| formula | symmetry | system | method | remark | result | experiment |
|---|---|---|---|---|---|---|
| I3 Ni1 Rb1 | P63/mmc | - | DFT (PBE) | - | computed E_g 0.39 eV | - |
| Ge2 Hf5 Si6 W3 | Pmm2 | ε_[010] = +1.2%, uniaxial | DFT (PBEsol) | - | volume 16.5 Å^3/atom | - |
| Co1 Hf1 Li1 O4 | Imma | - | PBE+U | - | formation energy from the elements -2.64 eV/atom | - |
| F6 K1 Mg2 Rb1 | P4/mmm | - | DFT-LDA | doubtful: it includes the strain energy of another functional's geometry | formation energy from the elements -3.51 eV/atom | - |
| Li2FeO2 | P-3m1 | - | DFT (PBE) | doubtful: it includes the strain energy of another functional's geometry | formation energy from the elements -1.45 eV/atom | - |
| L11 NiCu | R-3m | -1.6% uniaxial strain along [1-100] | rev-vdW-DF2 | - | computed E_g 0.00 eV | - |
| Zr3S4 | Cmmm | +1.5% biaxial strain in the (100) plane | DFT (PBE) | - | maximum distance from Zr to its first-shell neighbors 2.674 angstrom; lattice strain Δd/d_0 of the (100) planes -1.395 % | - |
| Cl1 Cu1 P1 Sb1 | P3m1 | - | PBE+D3(BJ) | - | formation energy from the elements -0.17 eV/atom | - |
| Mg2 Se1 Te3 Zn2 | Fmm2 | ε_[100] = -1%, uniaxial | DFT (PBEsol) | - | strain energy per atom 0.512 meV per atom; uniaxial stress σ (positive in tension) -0.519 GPa | - |
| Cu2 Ni1 Zn1 | P4/mmm | ε_[001] = +1.5%, uniaxial | DFT (PBE) | - | volume 12.1 Å^3/atom | unstrained Cu2 Ni1 Zn1 (P4/mmm): volume 12.01 Å³/atom (diffraction) |
| indium monotelluride-II | - | under an applied pressure of 4 GPa | DFT (PBEsol) | - | DOS within ~0.2 eV of E_F 0.445 states/eV per atom | - |
| B20 manganese monosilicide | - | - | DFT (PBE) | - | DOS within ~0.2 eV of E_F 0.611 states/eV per atom; spin polarization P close to the Fermi level -53.76 %; maximum local spin moment 1.037 μB | ordered moment 0.4 μB (cubic B20, for Mn, helimagnetic ordered state) |
| ordered Zr0.5Hf0.5N | P4/mmm | - | optB88-vdW | - | elastic Debye temperature θ_D 549.8 K | - |
| CdZnSSe | P3m1 | - | rSCAN | - | computed lowest direct bandgap 1.548 eV | Cd0.5Zn0.5S0.5Se0.5 (wurtzite, P63mc): band gap 2.45 eV (film, 300 K, optical transmission) |
| Ir1 Ni6 Pt1 Si8 | Pm | ε_biax = +2.4% in the (001) plane, all other strains zero | DFT (PBEsol) | - | DOS within ~0.4 eV of E_F 0.291 states/eV per atom; strain energy per atom 18.70 meV per atom; half-trace of the in-plane stress tensor (compression negative) 9.465 GPa | - |
| C1 Ir4 | Pm-3m | - | r2SCAN meta-GGA | - | formation energy from the elements 0.69 eV/atom | - |
| lithium orthoantimonate (Li3SbO4) | I4/mmm | - | HSEsol | - | computed E_g 3.50 eV | - |
| Ti2NbCN2 | Amm2 | +1% biaxial strain in the (100) plane | DFT-LDA | - | DOS within ~0.4 eV of E_F 0.392 states/eV per atom | - |
| C2 Si1 Ta1 | P3m1 | biaxially strained by -1% in the (0001) plane | PET-OMAD-S (machine-learned potential) | - | volume 12.0 Å^3/atom | - |
| C6 Hf1 Nb2 Ta2 Ti1 | P3m1 | ε_[0001] = -1.2%, uniaxial | DFT (PBEsol) | - | computed E_g 0.00 eV | - |
| Bi1 Ge1 Sb1 Te4 | R3m | biaxially strained by -1.5% in the (0001) plane | r²SCAN+rVV10 | - | computed E_g 0.22 eV | unstrained Bi1 Ge1 Sb1 Te4 (trigonal, R-3m): band gap 0.2 eV |
| Mn2 O8 P2 Sr1 | P-3 | - | r2SCAN meta-GGA | - | maximum local spin moment 4.530 μB | - |
| tin(IV) sulfide (SnS2) | Fd-3m | - | r2SCAN meta-GGA | - | Hill-averaged Poisson ratio 0.255; longitudinal acoustic velocity (polycrystalline average) 4.344 km/s; polycrystalline transverse sound velocity 2.491 km/s; elastic Debye temperature θ_D 287.4 K | - |
| tetragonal BTO | - | biaxially strained by +0.8% in the (100) plane | DFT (PBE) | - | computed E_g 1.88 eV | unstrained BaTiO3 (tetragonal, P4mm): band gap 3.2 eV |
| Al1 Co8 Ta3 | C2/m | - | EAM (force field) | - | lowest zone-center optical phonon frequency (negative if imaginary) 65.19 cm⁻¹ | - |
| dicobalt silicide (Co2Si) | Pnma | - | DFT (PBEsol) | - | volume 10.2 Å^3/atom | volume 10.89 Å³/atom (diffraction) |
| Ti | Im-3m | - | DFT (PBE) | - | volume 17.2 Å^3/atom | volume 17.68 Å³/atom (298 K, diffraction) |
| Nb1 S6 Sb1 Sr1 | P312 | ε_[0001] = -3%, uniaxial | DFT (PBEsol) | - | strain energy per atom 1.805 meV per atom; uniaxial stress σ (positive in tension) -0.717 GPa | - |
| trigonal iridium ditelluride | - | - | DFT (PBE) | doubtful: it includes the strain energy of another functional's geometry | energy relative to the pyrite phase -28.02 meV per atom | - |
| Al2 Ge1 Hf1 O6 | P4/mmm | - | DFT (PBE) | - | volume 9.9 Å^3/atom | - |
| Hf3 N8 Si3 | Pm | - | DFT (PBE) | doubtful | directionally averaged hole effective mass (harmonic mean) 1.537 m₀ | - |
| LiNbO3-type lithium tantalate | - | biaxially strained by -2.4% in the (11-20) plane | DFT (PBEsol) | - | a-axis length 5.070 angstrom; length of lattice vector c 13.45 angstrom; theoretical density 7.705 g cm⁻³; average nearest-neighbor distance 1.928 angstrom; smallest first-neighbour distance of lithium 1.981 angstrom; maximum distance from Li to its first-shell neighbors 2.285 angstrom | unstrained LiTaO3 (R3c): a = 5.151, c = 13.775 Å (synchrotron powder X-ray diffraction); unstrained LiTaO3 (trigonal (3m), R3c): density 7.46 g/cm³ (single crystal) |